When AsPO5 in P212121 is calculated with DFT-r2SCAN, the net magnetization is 0.00 Bohr magnetons per atom. We ran r²SCAN+rVV10 on Ca3Pt8Hg in R3m and found that its net magnetization is 0.00 Bohr magnetons per atom. When MnWN2 in Pbcm is calculated with DFT-r2SCAN, the net magnetization is 0.00 Bohr magnetons per atom. When Ta7S12 in C2/m is calculated with r²SCAN+rVV10 (remark: the magnetic order is undecided), the net magnetization is 0.03 Bohr magnetons per atom. When Al2ZrO5 in Cmcm is calculated with DFT-r2SCAN, the net magnetization is 0.00 Bohr magnetons per atom. When BiSb2Te3 in P-3m1 is calculated with rev-vdW-DF2, the net magnetization is 0.00 Bohr magnetons per atom. When alpha-cobalt metavanadate is calculated with DFT-r2SCAN (remark: the magnetic order is undecided), the net magnetization is 0.00 Bohr magnetons per atom. Experiment gives it a saturation moment per atom of 0.5 μB (powder, in a saturating field, 2 K, SQUID-VSM). When La2MgCrO6 in P-1 is calculated with DFT-r2SCAN (remark: the magnetic order is undecided), the net magnetization is 0.20 Bohr magnetons per atom. We ran DFT-r2SCAN on Lu7Ni2Te2 in Imm2 (remark: the magnetic order is undecided) and found that its net magnetization is 0.04 Bohr magnetons per atom. We ran DFT-r2SCAN on Zr5Sn3Se in P63/mcm and found that its net magnetization is 0.00 Bohr magnetons per atom. We ran r²SCANh on Mg2In2Te5 in P-3m1 and found that its net magnetization is 0.00 Bohr magnetons per atom. We ran DFT-r2SCAN on Rb2MgWO2(PO4)2 in P1 and found that its net magnetization is 0.00 Bohr magnetons per atom.